In2GeBi2 (space group C2/m) by r2SCAN+rVV10 → volume 28.6 Å³/atom
NaBO2 (space group R-3c) by r²SCAN → volume 10.7 Å³/atom; vs lab value: volume = 11.08 Å³/atom (diffraction)
zinc telluride ZnTe (space group P6422) by r2SCAN+rVV10 → volume 25.5 Å³/atom; vs lab value: ZnTe (F-43m): volume = 28.08 Å³/atom (diffraction)
Mg4In2Ga5 (space group P2/m) by r²SCAN → volume 19.9 Å³/atom
MnCoAl2 intermetallic (space group I4/mmm) by r²SCAN → volume 12.5 Å³/atom
RbHTeO3 (space group P-1) by r²SCAN → volume 17.1 Å³/atom
Ba2OTe (space group P4/nmm) by r²SCAN → volume 32.4 Å³/atom; vs lab value: volume = 31.49 Å³/atom (200 K, diffraction)
SrLaPt8B2 (space group P6/mmm) by r²SCAN → volume 16.6 Å³/atom
yttrium cadmium nitride Y3CdN (space group Imma) by r²SCAN → volume 22.3 Å³/atom
BaGe2O5 (space group Cmce) by r²SCAN → volume 12.3 Å³/atom
Sc3Sn (space group P63/mmc) by r²SCAN → volume 22.8 Å³/atom
rubidium mercury tin selenide Rb2HgSnSe4 (space group I-42m) by r²SCAN → volume 31.2 Å³/atom
MgRh2Si (space group Fm-3m) by r²SCAN → volume 13.2 Å³/atom
rock-salt MnN (space group Fm-3m) by r²SCAN → volume 9.2 Å³/atom
Ag6Al5 intermetallic (space group Cm) by r²SCAN → volume 16.5 Å³/atom
magnesium nickel manganese oxide Mg3Ni3MnO8 (space group R-3m) by HSE → volume 9.7 Å³/atom